DFT results

crystal & space group & system & method & remark & result & experiment \\
\hline
tetragonal ScAgCr2O8 & I-4m2, tetragonal & - & HSE06 & - & calculated minimum direct band gap 2.022 eV; hole effective mass mh* harmonically averaged over directions 2.580 m0 & - \\
monoclinic Si2H2Cl4 & P2_1/c, monoclinic & +1.5% strain applied along the [001] axis & HSE06 & - & calculated minimum direct band gap 5.812 eV & - \\
Sr3Al3Si2SbO14 & P321 & +0.75% biaxial strain in the (0001) plane & r²SCAN & - & calculated minimum direct band gap 4.868 eV & - \\
cubic HgMoF6 & Fm-3m, cubic & - & vdW-DF2 & - & calculated minimum direct band gap 0.172 eV & - \\
monoclinic In2Al6As6BiSb & Cm, monoclinic & - & HSE06 & - & calculated minimum direct band gap 0.769 eV & - \\
AgGaTeS & I212121 & - & PBEsol & - & calculated minimum direct band gap 0.511 eV & - \\
Sr3PbTi2O9 & P-3m1 & on the lattice of Sr3PbSn2O9 & r²SCAN & - & calculated minimum direct band gap 2.365 eV & - \\
trigonal Hf4TiS5Se5 & P3m1, trigonal & - & HSE06+D3(BJ) & doubtful: the run may have ended in a false, metastable or unconverged electronic or spin state & calculated minimum direct band gap 0.530 eV & - \\
Ba2CaSb2 & P-3m1 & on the lattice of Ba2SrSb2 & PBEsol & - & calculated minimum direct band gap 0.363 eV & - \\
tetragonal Ba4GeBr10 & I4/m, tetragonal & - & HSE06 & - & calculated minimum direct band gap 4.059 eV & - \\
trigonal MgGeZnSe3 & P3m1, trigonal & - & sX-LDA & - & calculated minimum direct band gap 1.408 eV & - \\
O3-lithium cobalt oxide & - & - & PBE0 & - & calculated minimum direct band gap 5.074 eV & - \\
β-lutetium pyrosilicate & - & +3.38% [001]/[010] shear strain & v2-sregTM & - & calculated minimum direct band gap 4.600 eV & unstrained Lu2Si2O7 (C2/m): optical gap = 7.15 eV (10 K, exciton peak in synchrotron VUV luminescence excitation) \\
zinc-blende Si0.5Ge0.5 & - & - & PBEsol & - & calculated minimum direct band gap 1.577 eV & - \\
monoclinic Ga3Al5PAs7 & Pm, monoclinic & -0.8% strain applied along the [001] axis & GLLB-SC & - & calculated minimum direct band gap 1.861 eV & - \\
tetragonal CHN & - & at 4 GPa & M05-2X & - & calculated minimum direct band gap 10.89 eV & - \\
hexagonal LiBa2CuAs2 & P-6m2, hexagonal & - & N12 & - & calculated minimum direct band gap 0.402 eV & - \\
trigonal ScPbIO6 & P312, trigonal & cell parameters taken from GaPbIO6 & B3LYP & - & calculated minimum direct band gap 3.728 eV & - \\
alpha-krypton difluoride & I4/mmm, tetragonal & at 1 GPa & LDA & - & calculated minimum direct band gap 3.293 eV & - \\
C6H10Cl4N4Pt & P-1 & - & HSE06+D3 & - & calculated minimum direct band gap 4.002 eV & - \\
CH3GeNO & Pnma & - & HSE06+D3 & - & calculated minimum direct band gap 6.567 eV & - \\
orthorhombic Bi2WO6 (bismuth tungstate) & Aea2, orthorhombic & +2% equibiaxial strain in (100) & PBEsol & - & calculated minimum direct band gap 2.177 eV & - \\
KNbO3 & Amm2 & +3% shear strain between [001] and [100] & revPBE0 & doubtful: the cells may differ in a second way, such as a distortion that only some of them made, so their differences needn't come from the stated change & calculated minimum direct band gap 5.379 eV & - \\
Ga3Al2P4Sb & R3m & -2.25% biaxial strain in the (11-20) plane, other dimensions held & HSE06 & - & calculated minimum direct band gap 0.712 eV & - \\